Computed values

zinc-blende InN, -3% (001) biaxial strain; DFT-r2SCAN; atomic volume 15.3 Å³ per atom [expt.: unstrained InN (P63mc): volume = 15.39 Å³/atom (diffraction)]
TaP (I4$_1$md); CHGNet 0.3.0 (machine-learned potential); atomic volume 16.0 Å³ per atom
Si3GeO8 (Cmmm); DFT-PBE; Debye temperature from elastic constants 998.7 K
In$_6$GeS (P$\bar{6}$m2); SCAN (remark: doubtful: it includes the strain energy of another functional's geometry); enthalpy of formation -0.01 eV per atom
CuFeVO$_4$ (C222$_1$); PBE+U; a-axis length 8.108 Å; b 8.906 Å; lattice parameter c 8.819 Å
InGa$_4$AlN$_6$ (Cm); MACE-MPA-0 (machine-learned potential) (remark: without LO-TO splitting); highest-frequency Γ mode without LO–TO splitting 689 cm^-1
Ti$_4$O$_5$ (I4/m), under 12 GPa pressure; DFT-PBE; atomic volume 9.7 Å³ per atom
KZnF$_3$ fluoroperovskite; GW (G₀W₀@PBE); calculated minimum direct band gap 8.403 eV
ordered Hf$_{0.75}$Ti$_{0.25}$Si$_2$ (C222), (001) in-plane biaxial strain of +3%, no out-of-plane cell relaxation; PET-MAD-S 1.6 (machine-learned potential); ΔE vs. the undeformed cell 26.41 meV atom⁻¹; avg. in-plane stress (+ = tension) 8.396 GPa
TiCoAl (P3m1); DFT-PBE; lowest zone-center optical phonon frequency (negative if imaginary) 89.80 cm^-1
Zn$_2$ZrTiO$_6$ (C2/m); DFT-PBE; a-axis length 12.70 Å; b 3.169 Å; lattice parameter c 6.721 Å; density ρ 4.734 g/cm3; mean nearest-neighbor separation 1.960 Å; β (conventional cell) 108.4 degrees
ordered Ga$_{0.6}$In$_{0.4}$P (R3m); DFT (LDA); atomic volume 21.8 Å³ per atom
rock-salt PbSe, +0.8% (001) biaxial strain; PW91; calculated electronic band gap 0.43 eV [expt.: unstrained PbSe (Fm-3m): band gap = 0.15 eV (12 K, laser emission)]
In2AlAsSb2 (P3m1), +1.6% biaxial strain in the (0001) plane, other dimensions held; DFT-PBEsol; mean nearest-neighbor separation 2.709 Å; minimum first-shell distance around As 2.664 Å; distance from arsenic to the furthest atom in its first coordination sphere 2.664 Å
ordered Sn$_{0.25}$Si$_{0.75}$C (P3m1), +2% (0001) biaxial strain; vdW-DF-cx; ΔE vs. the undeformed cell 14.06 meV atom⁻¹; avg. in-plane stress (+ = tension) 8.908 GPa
Rb$_4$ZrSe$_4$ (P$\bar{4}$3m), (110) in-plane biaxial strain of +2%, no out-of-plane cell relaxation; DFT-PBEsol; mean nearest-neighbor separation 2.958 Å; minimum first-shell distance around Zr 2.533 Å; distance from zirconium to the furthest atom in its first coordination sphere 2.534 Å